Computed values

Formula  Space group  Functional  Result  experimental value
Au2Ti  I4/mmm  HSE06+D3  spin magnetic moment of Ti 0.72 Bohr magnetons  -
B19 PtTi  Pmma  r2SCAN+D4  spin magnetic moment of Ti 0.33 Bohr magnetons  -
corundum-type titanium(III) oxide  R-3c  optB88-vdW  spin magnetic moment of Ti 0.00 Bohr magnetons  -
B2 FeTi  -  vdW-DF-cx  spin magnetic moment of Ti 0.00 Bohr magnetons; spin magnetic moment of Fe 0.00 Bohr magnetons  -
titanium(III) oxychloride (TiOCl)  Pmmn  rVV10  spin magnetic moment of Ti 0.00 Bohr magnetons  -
half-Heusler titanium cobalt antimonide  -  DFT-r2SCAN  spin magnetic moment of Ti 0.00 Bohr magnetons; spin magnetic moment of Co 0.00 Bohr magnetons  -
C14 Laves phase Cr2Ti  -  PBE+D3  spin magnetic moment of Ti 0.00 Bohr magnetons; spin magnetic moment of Cr 0.00 Bohr magnetons  -
Ni2OTi4  Fd-3m  r2SCAN0  spin magnetic moment of Ti 0.56 Bohr magnetons; spin magnetic moment of Ni 0.70 Bohr magnetons  -
perovskite O3TiY  -  rVV10  spin magnetic moment of Ti 0.64 Bohr magnetons  ordered moment = 0.753 μB (for Ti, 2 K, neutron powder diffraction)
D88 pentatitanium trisilicide  -  B3LYP  spin magnetic moment of Ti 0.00 Bohr magnetons  -
B2 nitinol  Pm-3m  r2SCAN-L  spin magnetic moment of Ti 0.00 Bohr magnetons; spin magnetic moment of Ni 0.00 Bohr magnetons  -
A15 IrTi3  -  DFT-r2SCAN  spin magnetic moment of Ti 0.34 Bohr magnetons  -
gamma-TiAl  P4/mmm  revPBE+D3  spin magnetic moment of Ti 0.00 Bohr magnetons  -
B19 PdTi  -  rev-vdW-DF2  spin magnetic moment of Ti 0.00 Bohr magnetons  -
titanium oxybromide (TiOBr)  Pmmn  r2SCAN+D4  spin magnetic moment of Ti 0.66 Bohr magnetons  -